Lattice constant a: calculated and measured

rock-salt RbCl: calculated: HSE06 6.659 Å; LDA 6.377 Å; PBE 6.699 Å | experiment: 6.571 Å (NaCl structure, x-ray diffraction)
BaRh2P2 (I4/mmm): calculated: r²SCAN 3.938 Å; PBEsol 3.904 Å; PBE 3.962 Å | experiment: 3.939 Å (ThCr2Si2-type tetragonal, ceramic, 300 K, powder XRD); 3.931 Å (ThCr2Si2-type tetragonal, single crystal, single-crystal X-ray diffraction)
Tm2Co7B3 (P6/mmm): calculated: PBE 4.979 Å | experiment: 5.016 Å (298 K); 4.996 Å (298 K); 5.002 Å (298 K)
SrZn2Sb2 (P-3m1): calculated: PBE 4.561 Å; PBEsol 4.481 Å; r²SCAN 4.51 Å | experiment: 4.503 Å (polycrystal); 4.5 Å (polycrystal, powder X-ray diffraction)
NaEuS2 (R-3m): calculated: PBEsol 4.036 Å | experiment: 4.042 Å (powder, diffraction)
tetragonal WSi2: calculated: PBE 3.229 Å; r²SCAN 3.213 Å; LDA 3.186 Å | experiment: 3.212 Å (MoSi2 type); 3.211 Å (tetragonal)
Dy3Ni6Si2 (Im-3m): calculated: PBE 8.754 Å | experiment: 8.764 Å (X-ray powder diffraction)
Cs2KLuCl6 (Fm-3m): calculated: r²SCAN 11.09 Å; HSE06 11.2 Å | experiment: 11.027 Å (elpasolite (cubic K2NaAlF6 type), powder X-ray diffraction)
LaMnO3 (R-3c): calculated: PBE 5.605 Å; r²SCAN 5.567 Å | experiment: 5.528 Å (perovskite, R-3c, XRD Rietveld refinement)
K3TmV2O8 (P-3m1): calculated: PBE+U 5.971 Å | experiment: 5.883 Å (293 K, diffraction)
Li2BaMg2Si2 (R-3m): calculated: PBEsol 4.532 Å; r²SCAN 4.568 Å | experiment: 4.578 Å (293 K, diffraction)
Ba3InSe4Cl (I4/mcm): calculated: r²SCAN 8.606 Å | experiment: 8.536 Å (153 K, diffraction)
RbLiS (P4/nmm): calculated: r²SCAN 4.409 Å; PBEsol 4.366 Å; HSE06 4.409 Å | experiment: 4.424 Å (X-ray diffraction)
La2Ni2In (P4/mbm): calculated: r²SCAN 7.627 Å; PBEsol 7.508 Å; PBE 7.669 Å | experiment: 7.645 Å (tetragonal Mo2FeB2 type, single crystal, powder XRD)
HoNi4Au (F-43m): calculated: PBEsol 6.854 Å | experiment: 6.999 Å (MgSnCu4 type, X-ray powder diffraction); 7.034 Å (MgSnCu4 type, X-ray diffraction)
24R-ZnS (R3m): calculated: PBE 3.844 Å; PBEsol 3.788 Å | experiment: 3.82 Å (21R)